DFT results

Calculations on rock-salt TaC [Fm-3m] (+1.6% biaxial strain in the (001) plane) with rSCAN yield an average volume per atom of 11.4 Å^3/atom. When unstrained TaC (Fm-3m) is measured, the volume is 11.04 Å³/atom (diffraction). Calculations on GaAl6P6Sb [R3m, rhombohedral] with r²SCAN yield a formation energy per atom of -0.60 eV atom⁻¹.